Calculated properties

PET-MAD-S 1.6 (machine-learned potential) run on WC (tungsten carbide) (Cmcm), at the lattice parameters of WB (remark: without LO-TO splitting) finished: maximum zone-center phonon frequency (no LO-TO splitting) = 619 1/cm
DFT (PBEsol) run on AuZn3 intermetallic (Pm-3m), at the lattice parameters of AuNi3 (remark: without LO-TO splitting) finished: maximum zone-center phonon frequency (no LO-TO splitting) = 277 1/cm
r2SCAN meta-GGA run on RaLi2GeSe4 (I-42m) (remark: without LO-TO splitting) finished: maximum zone-center phonon frequency (no LO-TO splitting) = 291 1/cm
MACE-MPA-0 (machine-learned potential) run on lead tin mercury sulfide Pb2Sn2HgS5 (Cm), +1.5% (010) biaxial strain (remark: without LO-TO splitting) finished: maximum zone-center phonon frequency (no LO-TO splitting) = 335 1/cm
DFT (PBEsol) run on zirconium titanium oxide Zr3TiO8 (P-43m), -0.8% (001) biaxial strain (remark: without LO-TO splitting) finished: maximum zone-center phonon frequency (no LO-TO splitting) = 732 1/cm
DFT (PBEsol) run on YAu intermetallic (Cmcm) (remark: without LO-TO splitting) finished: maximum zone-center phonon frequency (no LO-TO splitting) = 158 1/cm
r2SCAN meta-GGA run on manganese cobalt phosphide MnCo5P (P4/mmm) (remark: doubtful; without LO-TO splitting) finished: maximum zone-center phonon frequency (no LO-TO splitting) = 371 1/cm
r²SCAN+D3(BJ)-ATM run on Al4ZnAs4S (R3m) (remark: without LO-TO splitting) finished: maximum zone-center phonon frequency (no LO-TO splitting) = 457 1/cm
DFT-LDA run on IrRh7 intermetallic (Fm-3m) (remark: without LO-TO splitting) finished: maximum zone-center phonon frequency (no LO-TO splitting) = 258 1/cm
DFT (PBEsol) run on AuAgCl6 (P312), +2.25% shear strain between [0001] and [1-100] (remark: without LO-TO splitting) finished: maximum zone-center phonon frequency (no LO-TO splitting) = 301 1/cm
r2SCAN meta-GGA run on indium aluminum phosphide InAl3P4 (Cm) (remark: without LO-TO splitting) finished: maximum zone-center phonon frequency (no LO-TO splitting) = 444 1/cm
PET-OMat-S (machine-learned potential) run on In7N3Sb4 (R3) (remark: without LO-TO splitting) finished: maximum zone-center phonon frequency (no LO-TO splitting) = 441 1/cm
HSE06 hybrid DFT run on HfZr3Pd2 (P4mm) (remark: without LO-TO splitting) finished: maximum zone-center phonon frequency (no LO-TO splitting) = 224 1/cm
HISS run on cobalt vanadium oxide CoVO3 (Cmcm) (remark: without LO-TO splitting) finished: maximum zone-center phonon frequency (no LO-TO splitting) = 1027 1/cm
r2SCAN meta-GGA run on SrAl4O7 (C2/c), +2% uniaxial strain along [010] (remark: without LO-TO splitting) finished: maximum zone-center phonon frequency (no LO-TO splitting) = 945 1/cm
DFT (PBEsol) run on Ag3PS4 (silver tetrathiophosphate) (Pmn21), +0.5% (001) biaxial strain (remark: without LO-TO splitting) finished: maximum zone-center phonon frequency (no LO-TO splitting) = 518 1/cm
SevenNet-0 (machine-learned potential) run on Co2Fe intermetallic (C2/c) (remark: without LO-TO splitting) finished: maximum zone-center phonon frequency (no LO-TO splitting) = 242 1/cm
SevenNet-l3i5 (machine-learned potential) run on Zn4CdSe4Te (R3m) (remark: without LO-TO splitting) finished: maximum zone-center phonon frequency (no LO-TO splitting) = 209 1/cm
DFT (PBEsol) run on Ba2Mg intermetallic (I4/mmm), at the lattice parameters of Ba2Al (remark: without LO-TO splitting) finished: maximum zone-center phonon frequency (no LO-TO splitting) = 179 1/cm
DFT (PBEsol) run on In3Ga2Bi2 intermetallic (C2/m) (remark: without LO-TO splitting) finished: maximum zone-center phonon frequency (no LO-TO splitting) = 206 1/cm
r2SCAN meta-GGA run on RaCd2Sb2 (P-3m1), at 6 GPa (remark: without LO-TO splitting) finished: maximum zone-center phonon frequency (no LO-TO splitting) = 161 1/cm
optB88-vdW run on ZnP2 (zinc diphosphide) (P63/mmc) (remark: without LO-TO splitting) finished: maximum zone-center phonon frequency (no LO-TO splitting) = 372 1/cm
DFT (PBEsol) run on B20 NiSi (P213), -1.2% uniaxial strain along [111] (remark: without LO-TO splitting) finished: maximum zone-center phonon frequency (no LO-TO splitting) = 390 1/cm; vs expt.: NiSi (Pnma): highest zone-centre phonon = 398 cm⁻¹ (film, Raman scattering at room temperature)
N12 run on cadmium zinc selenide Cd4ZnSe5 (I-4m2) (remark: without LO-TO splitting) finished: maximum zone-center phonon frequency (no LO-TO splitting) = 208 1/cm